Simulation summary

| compound | symmetry | system | theory | remark | result | expt. |
|---|---|---|---|---|---|---|
| K2NiF4-type O₄SnSr₂ | I4/mmm, No. 139 | - | rigid-ion Morse (force field) | - | atomic volume 15.0 Å³/atom | - |
| Al₂AsGa₂N₃ | P3m1, No. 156 | [0001]–[11̄00] shear strain: +2.4% | SevenNet-0 (machine-learned potential) | - | ΔE vs. the undeformed cell 0.835 meV/atom; tangential stress 0.829 GPa | - |
| CuGaO₄Si | I2₁2₁2₁, No. 24 | pressurized to 3 GPa | optB88-vdW | - | effective mass of electrons 0.48 m₀ | - |
| ScAlN2 | P4/mmm | -2% biaxial strain in the (110) plane | GW (G0W0@PBE) | - | calculated energy band gap 1.60 eV | - |
| LiBaF3 | Pm-3m | - | LDA | without LO-TO splitting | highest Γ-point phonon frequency 446 1/cm | - |
| tetradymite-type Sb2SeTe2 | R-3m | -1% biaxial strain in the (0001) plane | LDA | without LO-TO splitting | highest Γ-point phonon frequency 184 1/cm | unstrained Sb2SeTe2 (rhombohedral tetradymite-type, R-3m): highest zone-centre phonon 168 cm⁻¹ (300 K, polarised micro-Raman) |
| CoK₃O₃ | C2/m, No. 12 | - | PBE+U | - | atomic volume 18.3 Å³/atom | - |
| As₂EuKNi₂ | P3̄m1, No. 164 | - | PET-OMat-S (machine-learned potential) | - | E_form -0.57 eV/atom | - |
| Ba₄O₁₂SnZr₃ | P4/mmm, No. 123 | +2% biaxial strain parallel to (001), zero out-of-plane strain | MACE-MPA-0 (machine-learned potential) | without LO-TO splitting | highest Γ-point phonon frequency 704 1/cm | - |
| AlGa₂O₆Sc | R3, No. 146 | - | TPSS | doubtful: it includes the strain energy of another functional's geometry | E_form -2.61 eV/atom | - |
| CGe₂Si | P4̄m2, No. 115 | under biaxial strain of +1% in the (001) plane | PBEsol | - | unit-cell edge length a 3.600 Å; c lattice constant 5.126 Å; ρ_calc 4.633 g/cc; mean distance to the closest neighbouring atom 2.156 Å; shortest Si–X distance (X in the first shell) 2.335 Å; maximum distance from Si to its first-shell neighbors 2.335 Å | - |
| PtAg3 | Pm-3m | +2.25% biaxial strain in the (001) plane, other dimensions held | SevenNet-l3i5 (machine-learned potential) | without LO-TO splitting | highest Γ-point phonon frequency 150 1/cm | - |